DFT results

Task: estimate the DFT-PBE result for PtSeTe (P3m1).
Answer: volume 23.3 Å³/atom

Q: What does DFT-r2SCAN give for trigonal magnesium cadmium zinc oxide (Mg2CdZnO4) (No. 156)?
A: The volume is 12.9 Å³/atom.

Task: estimate the PET-OMat-S (machine-learned potential) result for orthorhombic magnesium zinc oxide (MgZnO2) (No. 65).
Answer: volume 12.9 Å³/atom

Task: estimate the SevenNet-l3i5 (machine-learned potential) result for rhombohedral B2NP (No. 160) (remark: doubtful: it relaxed to a cell whose proportions differ from the given one's by over 8%).
Answer: volume 8.1 Å³/atom

Task: estimate the PET-OMat-S+D3(BJ) (machine-learned potential) result for monoclinic BiSbSTe2 (No. 12).
Answer: volume 29.9 Å³/atom

Q: What does SevenNet-l3i5 (machine-learned potential) give for rhombohedral gallium aluminum oxide (GaAl3O6) (No. 146)?
A: The volume is 9.1 Å³/atom.

Q: What does DFT-PBE give for tetragonal lanthanum aluminum germanide (LaAlGe) (No. 109)?
A: The volume is 23.6 Å³/atom.
Experimentally, it has a volume of 23.23 Å³/atom (diffraction).

Task: estimate the DFT-PBEsol result for Sr2Pt2Cd (Immm).
Answer: volume 24.2 Å³/atom
As measured, it has a volume of 24.86 Å³/atom (293 K, diffraction).